DFT results

Compound & Space group & Case & Method & Remark & Result & observed \\
\hline
orthorhombic perovskite neodymium scandium oxide & - & - & r2SCAN & 4f moments left out & magnetization M 0.00 Bohr magnetons per atom & - \\
triclinic CsTlZnB$_2$O$_5$ & P1, triclinic & - & HSE06 & - & calculated band-gap energy 4.58 eV & - \\
GdCuO3 & R-3c & - & r2SCAN+U & - & mass density 8.21 g/cm³; E$_{compound}$ − E$_{competing}$ phases 85 meV/atom & - \\
monoclinic TlReO$_3$ & C2/c, monoclinic & - & r2SCANh & - & magnetization M 0.00 Bohr magnetons per atom & - \\
triclinic Cd$_2$Zn$_2$PSe$_2$Br & P1, triclinic & - & HSE06 & - & calculated E$_g$^dir 2.07 eV; calculated band gap with SOC 2.00 eV & - \\
hexagonal scandium monosulphide & P6$_3$/mmc, hexagonal & - & PBEsol & - & atomic volume 17.4 Å^3/atom & ScS (Fm-3m): volume = 17.23 Å³/atom (diffraction) \\
rhombohedral GaAlO$_3$ & R32, rhombohedral & - & r2SCAN & - & magnetization M 0.00 Bohr magnetons per atom & - \\
tetragonal Ir$_3$PtZnGa$_3$ & P4mm, tetragonal & - & r2SCAN & - & E$_f$ -0.46 eV per atom & - \\
BaMgMo6S8 & P1 & - & r2SCAN+rVV10 & - & mass density 5.35 g/cm³; cohesive energy of the solid 5.13 eV per atom & - \\
monoclinic Zn$_2$Ni$_3$O$_8$ & C2/m, monoclinic & - & HSE06 & - & atomic volume 9.7 Å^3/atom & - \\
monoclinic Ca$_7$Ga$_{16}$CrSe$_{16}$S$_{16}$ & P2, monoclinic & - & r2SCANh & the magnetic order is undecided & magnetization M 0.07 Bohr magnetons per atom & - \\
orthorhombic Zn$_2$SiO$_5$ & Imm2, orthorhombic & - & r2SCAN & - & E$_f$ -1.87 eV per atom & - \\
(0001) trigonal TlCu$_2$Te$_2$ surface & P$\bar{3}$m1, trigonal & slab: large & r2SCAN & - & r²SCAN ΔE$_{ads}$(H) 0.34 eV & - \\
MgFeSi2N4 & P21 & - & r2SCAN & - & bulk elastic modulus 195 GPa & - \\
orthorhombic Pt$_5$Cd$_3$ & Cmmm, orthorhombic & - & r2SCAN & - & shear modulus 55 GPa; Young's modulus 151 GPa & - \\
orthorhombic BaTb$_2$S$_4$ & Pnma, orthorhombic & - & r2SCAN & - & atomic volume 26.0 Å^3/atom & - \\
rhombohedral ordered Hg$_{0.2}$Zn$_{0.8}$Te & R3m, rhombohedral & - & an optimally tuned hybrid with spin-orbit coupling & - & calculated band-gap energy 1.25 eV & - \\
tetragonal ThTiO$_4$ & I4$_1$/a, tetragonal & ion: O, by: vacancy, directions: 3 & PBEsol (on a learned potential's structures, which DFT didn't relax again where its forces were small, with any size correction from that potential's own relaxations) & here with no correction for the supercell's size & oxygen vacancy migration energy for three-dimensional diffusion 0.95 eV & - \\
orthorhombic CsBaHfTaO$_6$ & Cmcm, orthorhombic & - & r2SCAN & - & atomic volume 15.6 Å^3/atom & - \\
BaSr3Te2Se2 & P4/nmm & (111) surface & r2SCAN+rVV10 & - & γ$_{surf}$ 0.48 J m-2 & - \\
triclinic (As$_2$H$_4$)(H$_2$S)$_6$(As$_4$S$_4$)$_4$ & P$\bar{1}$, triclinic & - & r2SCAN+rVV10 & - & shear modulus 4 GPa; Young's modulus 11 GPa & - \\
(010) monoclinic Zn$_{20}$Al$_{19}$Sb$_3$As$_{20}$S$_{18}$ surface & Cm, monoclinic & - & r2SCAN & - & valence band maximum below the vacuum level 5.51 eV & - \\
(02$\bar{2}$1) rhombohedral Ge$_{28}$Sb$_3$ surface & R3m, rhombohedral & - & r2SCAN+rVV10 & - & γ$_{surf}$ 1.08 J m-2 & - \\
trigonal EuAl$_{35}$ON$_{35}$ & P3m1, trigonal & - & PBE0 & - & calculated band-gap energy 2.93 eV & - \\